Computed values

r²SCAN predicts that orthorhombic Ga1 O1 Y3 [No. 62] has a heat of formation of -1.55 eV atom⁻¹.
r²SCAN gives RbO3 [P21] a heat of formation of -0.66 eV atom⁻¹.
HSE06, as a correction to r2SCAN+rVV10 predicts that tetragonal Cd2 Cu1 Ga1 Te4(110) [No. 121] has an ionisation potential at the HSE06 level of 5.42 eV and an electron affinity (EA) from the HSE06 hybrid functional of 4.09 eV.
GGA-PBEsol predicts that Heusler CeAu2In(331) has a work function of 3.86 eV.
r²SCAN predicts that parkerite-type Ni3Bi2S2 has a total magnetic moment per atom of 0.00 μ_B/atom.
r2SCAN+U predicts that rhombohedral Bi2 Cu1 Fe1 O6 [No. 146] has a volumetric mass density of 8.70 g/cc.
r²SCAN gives BaZn2P2 [Pnma] a shear modulus G of 42 GPa and a Young's modulus of 104 GPa.
r²SCAN predicts that tetragonal Al1 Ge1 Ni6(111) [No. 123] has a work function of 4.59 eV.
RPBE gives chalcopyrite ZnGeSb2(110) [No. 122] (remark: on (110), nearest to Ge and Zn) a DFT-RPBE N2 dissociation barrier starting from the gas-phase molecule of 3.99 eV, a dissociative chemisorption energy of N2 with fragments on neighbouring sites at the RPBE level of 2.80 eV and a transition-state energy ETS for dissociative adsorption of N2 with the RPBE functional of 3.987 eV.
r²SCAN predicts that trigonal Bi1 Pd2 Te3 [No. 164] has a total magnetic moment per atom of 0.00 μ_B/atom.
r2SCAN+rVV10 gives monoclinic Bi1 O4 Sc1(11-1) [No. 13] a surface energy per unit area of 1.38 J/m^2.
HSE gives KCuZrS3 [Cmcm] a computed Eg (direct) of 1.52 eV and a computed electronic band gap Eg with SOC included of 1.48 eV. Measurements on it find an optical gap of 1.4 eV (at an unstated temperature, by diffuse reflectance, on a powder).
r²SCAN gives orthorhombic Al1 Mo1 Zr1(100) [No. 38] an adsorption energy E_ads of H at the r2SCAN level of -0.766 eV.
r²SCAN gives Ti3P-type Nb3Si(210) [No. 86] a surface energy per unit area of 2.50 J/m^2.
r2SCANh predicts that Ca8Ge7AsO24 [P-1] has a heat of formation of -2.40 eV atom⁻¹.
HSE06 with spin-orbit coupling gives hexagonal Ag1 Bi1 Ca1 [No. 186] a HSE06 band gap reduction due to spin-orbit coupling of 0.10 eV.